According to r²SCAN, a ZrO2(111) slab in Pbcn, No. 60 (on: cation) has a NH3 adsorption energy at a metal or metalloid cation site of -1.59 eV.
According to BEEF-vdW, TbPdTl in P-62m, No. 189 has an atomic volume of 23.2 Å³ per atom. Measurements on it find a volume of 21.80 Å³/atom (diffraction).
At the HSE06 level, In2(TeO3)3 in Pnma, No. 62 shows a computed energy gap of 4.34 eV.
At the HSE06 level, Ag2HgGeS4 in Pc, No. 7 shows a computed energy gap of 1.54 eV.
At the r²SCAN level, a neutral vacancy on the zinc sublattice in BaAuZn2Ge in I4mm, No. 107 shows a change in net magnetic moment per vacancy of 0.00 μ_B.
According to r²SCAN, U2Pt3Al in C2/m, No. 12 has a mass density of 15.18 g/cm³, an energy relative to the most stable decomposition products of 0 meV per atom, an energy of cohesion of 6.19 eV per atom and a density of states at the Fermi level of 0.95 per eV per atom.
According to r2SCAN0, Hf7ZrO16 in Fm-3m, No. 225 has a computed energy gap of 6.33 eV.
At the HSE06 level, CsSbO3 in R-3, No. 148 shows a computed energy gap of 4.39 eV.
At the the study of a defect (r2SCAN+rVV10, against HSE06's band edges) level, phosphorus replacing sulfur in Ge4SeS3 in P-1, No. 2 shows a ΔH_f of the defect at E_F = E_VBM + E_g/2 in its most favorable growth limit of 0.35 eV.
At the r²SCAN level, BaSnF6 in R-3, No. 148 shows a computed energy gap of 6.36 eV.
At the r²SCAN level, PdZrF6 in R-3, No. 148 shows a bulk modulus of 12 GPa.
At the r2SCAN+rVV10 level, full-Heusler Li2TlBi shows an atomic volume of 22.4 Å³ per atom.
At the r²SCAN level, Mn9Co7 in Pm-3m, No. 221 shows a heat of formation of -0.15 eV per atom.
According to r2SCAN+rVV10, Cu2HgSnS4 in I-4, No. 82 has an area-weighted mean surface energy from the Wulff construction of 0.59 J/m^2, an area fraction of the dominant facet family in the Wulff shape of 34 %, a Wulff shape flatness of 1, an elongation of the Wulff shape of 1.07, a sphericity of the Wulff shape of 0.96 and a formation energy at a particle size of 5 nm of -0.287 eV per atom.
According to r²SCAN, Ag2HgSiSe4 in P1, No. 1 has an atomic volume of 25.4 Å³ per atom.
At the the study of a defect (r2SCAN, against HSE06's band edges) level, a hydrogen interstitial in Cu2GeO3 in Cc, No. 9 shows a ΔH_f of the defect at E_F = E_VBM + E_g/2 in its most favorable growth limit of 1.08 eV.
At the r2SCANh level, Ag2CdZn3Ga2S8 in P1, No. 1 shows a static dielectric constant ε_0 of 8.4.
According to the study of a defect (r2SCAN+rVV10, against HSE06's band edges), Ru on Sb's site in SbS2 in C2/m has a ΔH_f of the defect at E_F = E_VBM + E_g/2 in its most favorable growth limit of 1.77 eV.
According to r2SCAN+U, LiNi3O4 in Pm-3m has a bulk modulus of 197 GPa.
At the r2SCAN+rVV10 level, a NaSn3Te4(201) slab in Cmmm, No. 65 shows an E_surf of 0.31 J/m^2.
At the r²SCAN level, Co2Mn3O8 in Pmn21 shows a bulk modulus of 172 GPa.
According to r²SCAN, Sc6SiS4 in Cmcm has an elongation of the Wulff shape of 1.18, a Wulff shape flatness of 1.05, an area fraction of the dominant facet family in the Wulff shape of 51 %, an area-weighted mean surface energy from the Wulff construction of 0.939 J/m^2, a formation energy at a particle size of 5 nm of -1.574 eV per atom and a sphericity of the Wulff shape of 0.88.
At the r2SCAN+rVV10 level, a Sc4As3Se(201) slab in Cmmm, No. 65 shows an E_surf of 0.84 J/m^2.
According to r²SCAN, a Sc2Ir5SiB2(110) slab in P4/mbm, No. 127 has a work function φ of 4.51 eV.
According to r²SCAN, Zr2Ti2C3 in C2/m, No. 12 has a G of 140 GPa and a Young's modulus E of 336 GPa.
At the the study of a defect (r2SCAN, against HSE06's band edges) level, a fluorine interstitial in monoclinic LaTaO4 shows a midgap interstitial formation energy E_form relative to the elemental phase of -1.87 eV.
At the r²SCAN level, Ta5Mo4 in I4/mmm shows an elongation of the Wulff shape of 1.01, a Wulff shape flatness of 1, an area-weighted mean surface energy from the Wulff construction of 2.94 J/m^2, a formation energy at a particle size of 5 nm of 0.224 eV per atom and a sphericity of the Wulff shape of 0.95.
According to r²SCAN, Zn2SiSe4 in I-4 (elements: metals) has a minimum site-exchange energy of two unlike atoms of 1.30 eV.
At the r2SCAN+rVV10 level, DyBr2Cl in C2/m, No. 12 shows a heat of formation of -2.31 eV per atom.
According to r²SCAN, Ca2ZnO3 in Cmc2_1, No. 36 has an atomic volume of 14.7 Å³ per atom.
At the r²SCAN level, LiAlSiO4 in I-4, No. 82 shows a heat of formation of -2.99 eV per atom. In experiments on LiAlSiO4 (phase not stated), the formation enthalpy is -2124.2 kJ/mol, or -3.1451 eV/atom (298 K).
At the the study of adsorption in HSE06 (starting from r2SCAN's structures) level, a Mg2Si(111) slab in Fm-3m, No. 225 (remark: at this coverage) shows a DFT-HSE06 adsorption energy of atomic hydrogen of 0.96 eV.